DFT results

compound  symmetry  system  theory  remark  theoretical E_g [eV]  observed
GaBNP  P6̄m2  -  HSE06@PBE  doubtful: the step to a band edge, which was taken from another method's bands, may not hold here  1.70  -
Y₂O₃  P4₂/mcm  -  HSEsol  -  1.77  Y2O3 (Ia-3): band gap = 5.5 eV
SbSe₂  C2/c  -  HSE06@PBE  doubtful: the step to a band edge, which was taken from another method's bands, may not hold here  0.62  -
MgZn₂O₃  Imm2  -  DFT-PBEsol  -  1.35  MgZn2O3 (alloy, P63mc): band gap = 3.99 eV (film, optical transmission)
ordered CoRuSi₀.₅Ge₀.₅  P6̄m2  pressure: 4 GPa  DFT-PBE  -  0.00  -
In2GaN3  P3m1  -  revPBE  doubtful: so small a gap may close between the k-points  0.03  -
ZrVW  Imma  +2.4% equibiaxial strain in (010)  DFT-PBEsol  -  0.00  -
ordered Al₀.₇₅In₀.₂₅P  P4̄3m  -  B3LYP  -  3.15  -
rock-salt RbI  Fm-3m  at 1.5 GPa  HSE06@PBE  -  4.97  RbI (rocksalt, Fm-3m) at ambient pressure: band gap = 6.1 eV
MgSnO3  Pnma  -  HSE06@PBE  -  3.85  MgSnO3 (phase not stated): optical gap = 3.38 eV (film, direct allowed, spray-deposited from 1:1 Mg:Sn solution, annealed at 500 C, Tauc plot)
K₂As₂SnS₆  P3̄  under uniaxial strain of +0.75% in the [112̄0] direction  HSE03  -  1.87  K2As2SnS6 (P-3): optical gap = 1.89 eV (at an unstated temperature, by diffuse reflectance, on a powder)
BiSeCl  Pnma  -  HSE06@PBE  -  2.34  -
NaCuH₂Te₂  Pccm  -  hybrid DFT (HSE06)  -  2.32  -
Zn4S2SeTe  P3m1  P3m1 order with 10% unlike pairs  DFT (LDA)  doubtful: the gap is so narrow that the bands may be crossed or inverted  0.06  -
Si₁₁C  Pm  -1% equibiaxial strain in (001)  DFT (LDA)  -  0.00  -
cubic BaTiO₃  Pm3̄m  -1.6% equibiaxial strain in (001)  GW (G0W0@PBE)  -  2.99  unstrained BaTiO3 (Pm-3m): band gap = 3.41 eV (thermal gap from high-temperature equilibrium conductivity (above 600 C), conductivity minimum vs PO2)
PbSrSn₂O₆  Fm3̄m  -  DFT (LDA)  -  1.33  -
InAl₂As₃  P3m1  -  DFT (LDA)  -  0.84  -
fluorite-type SrF₂  -  +1% equibiaxial strain in (110)  HSE06@PBE  -  9.01  -
half-Heusler ZrCoAs  -  -  GW (G0W0@PBEsol)  -  1.40  -
Al₃As₂Sb  P3m1  -4.5% equibiaxial strain in (112̄0)  PBE+D3  doubtful: the gap is so narrow that the bands may be crossed or inverted  0.08  -
Co4HfZrSi4  C2/m  -  optB88-vdW  -  0.00  -
ordered CdSe₀.₄Te₀.₆  R3̄m  -  rSCAN  -  0.00  CdSe0.4Te0.6 (alloy): band gap = 1.32 eV (minimum of gap versus composition)
As  P4/mmm  -  PBE+D3(BJ)  -  0.00  As (grey amorphous): band gap = 1.2 eV (300 K)
RuNi₂Cu  R3m  -  DFT-PBEsol  -  0.00  -
Pt₃Se₂Te₄  Cm  -  optB88-vdW  -  0.00  -
Al2Se3  P61  -  HSE06@PBE  -  3.05  Al2Se3 (defect wurtzite, P63mc): band gap = 3.1 eV (300 K)
ordered Cd₀.₅Mg₀.₅S₀.₅Se₀.₅  Pmm2  -  DFT (r2SCAN)  -  2.17  -
InAlO3  Imma  -  AM05  -  1.83  -
Ba3B2As4  P212121  at 8 GPa  DFT-PBEsol  -  0.15  -
ordered Ge₀.₄Si₀.₆  Imm2  -  DFT (r2SCAN)  -  0.59  -
Hf₂Nb  P3̄m1  pressure: 2 GPa  DFT-PBE  -  0.00  -